At the r²SCAN level, Pb replacing In (Pb_In) in InAu₂Bi (Pmmn, #59) (1 in 8) shows a lattice constant a of 4.438 Å, a b of 5.559 Å, a c of 7.850 Å, a mean dopant-site bond length (CN = 6) of 2.955 Å and a lattice volume change on a per-atom basis of 0.734 %.
At the r²SCAN level, Co₃Pd₂ (P-6m2, #187) shows a lattice constant a of 2.644 Å and a c of 20.95 Å.
At the HSE06+D3 level, MgSn₄ZnO₆ (Cm, #8) shows a lattice constant a of 16.12 Å, a b of 5.388 Å, a c of 4.807 Å, a crystallographic density Dx of 5.256 g/cm^3, an average nearest-neighbor distance of 2.050 Å and a β (conventional cell) of 91.84 deg.
At the r²SCAN level, Mo replacing P (Mo_P) in Cu₃PSe₄ (Pmn2₁, #31) (1 in 4) shows a lattice constant a of 7.704 Å, a b of 6.689 Å, a c of 6.412 Å, a mean dopant-site bond length (CN = 4) of 2.394 Å and a lattice volume change on a per-atom basis of 1.244 %.
At the r²SCAN level, Ag substituting for Ca in CaMnC2O6 (R-3) (1 in 4) shows a lattice constant a of 4.867 Å, a c of 16.22 Å, a mean dopant-site bond length (CN = 6) of 2.454 Å and a lattice volume change on a per-atom basis of -1.200 %.
At the r²SCAN level, boron replacing zinc (site 2 of 3) in 6H-ZnS (1 out of 18) shows a lattice constant a of 3.802 Å, a c of 18.43 Å, a mean dopant-site bond length (CN = 4) of 1.975 Å and a lattice volume change on a per-atom basis of -1.775 %.
At the r²SCAN level, Mg₇Ga₄ (P-6m2, #187) shows a lattice constant a of 8.860 Å and a c of 3.238 Å.
According to r²SCAN, In₄GaAs₅ (Cm, #8) has a lattice constant a of 7.380 Å, a b of 4.261 Å and a c of 17.58 Å.
According to r²SCAN+rVV10, CoRe₂O₈ (P-3m1, #164) has a lattice constant a of 5.681 Å, a c of 5.888 Å, a crystallographic density Dx of 5.644 g/cm^3, an average nearest-neighbor distance of 1.761 Å and an average layer-to-layer distance of 5.888 Å. Measurements on CoRe2O8 (P-3m1) find a = 5.731 Å (single crystal, 295 K, single-crystal X-ray diffraction). Measurements on CoRe2O8 (phase not stated) find a density of 5.33 g/cm³.
According to r²SCAN, Bi replacing Ca (Bi_Ca) in alpha-PbO2-type CaCl₂ (1 in 8) has a lattice constant a of 6.267 Å, a b of 7.635 Å, a c of 7.148 Å, a mean dopant-site bond length (CN = 6) of 2.925 Å and a lattice volume change on a per-atom basis of 2.613 %.
According to r²SCAN, Mg₃Cd₂ZnTe₆ (P-4m2, #115) has a lattice constant a of 4.563 Å and a c of 19.25 Å.
According to r²SCAN, Tl₂ZrF₆ (P-3m1, #164) has a lattice constant a of 6.111 Å and a c of 4.787 Å.
At the r²SCAN level, Mn replacing Sc (Mn_Sc) in LaScAl₂ (Fm-3m, #225) (1 in 8) shows a lattice constant a of 7.172 Å, a mean dopant-site bond length (CN = 8) of 3.058 Å and a lattice volume change on a per-atom basis of -0.884 %.
According to r²SCAN, Hg replacing Al (Hg_Al) in Mn₂CoAl (F-43m, #216) (1 in 8) (remark: doubtful: the run may have ended in a false, metastable or unconverged electronic or spin state) has a lattice constant a of 5.926 Å, a mean dopant-site bond length (CN = 8) of 2.653 Å and a lattice volume change on a per-atom basis of 0.992 %.
According to r²SCAN, Ti replacing vanadium (Ti_V) in VAl₄O₇ (Cmcm, #63) (1 in 4) has a lattice constant a of 12.77 Å, a b of 7.175 Å, a c of 5.997 Å, a mean dopant-site bond length (CN = 5) of 2.172 Å and a lattice volume change on a per-atom basis of 0.362 %.
At the r²SCAN level, a freestanding sheet of GeSbTe₃ shows a lattice constant a of 4.095 Å, a b of 7.132 Å and a vertical height h between the lowest and highest atoms of 7.340 Å.